DFT results

Cd$_3$Be$_3$SSe$_5$ (P3m1, No. 156), (0001)-plane biaxial strain: -4.5% | PBEsol+D3 | calculated band gap 0.36 eV
Y$_3$Sc$_3$GaN$_7$ (R3m, No. 160), in the Y$_3$Sc$_3$InN$_7$ lattice | DFT (PBEsol) | calculated band gap 0.30 eV
FeSi-type RuSi (P213), +3% biaxial strain in the (001) plane, other dimensions held | hybrid DFT (HSE06) (remark: doubtful: the step to a band edge, which was taken from another method's bands, may not hold here) | calculated band gap 0.52 eV; vs experiment: unstrained RuSi (P213): band gap 0.26 eV (electrical transport)
open-framework Si (Si24) (Cmcm, No. 63), (001)-plane biaxial strain: -2.25% | DFT (LDA) | calculated band gap 0.31 eV; vs experiment: unstrained Si (Si24, orthorhombic, Cmcm): band gap 1.3 eV (direct, approximate value)
Sc$_3$GaP$_4$ (Cm, No. 8) | hybrid DFT (HSE06) | calculated band gap 2.10 eV
YCuTe2 (P3m1), +2.4% biaxial strain in the (10-10) plane | PBE0 | calculated band gap 1.71 eV; vs experiment: unstrained YCuTe2 (low-temperature trigonal, P-3m1): band gap 0.6 eV (ceramic)
Mn$_2$AsPS$_6$, free-standing 2D crystal, biaxially strained in plane by +1.5% | hybrid DFT (HSE06) | calculated band gap 0.00 eV
VTa$_2$NbO$_8$ (Pmmm, No. 47) | hybrid DFT (HSE06) | calculated band gap 0.00 eV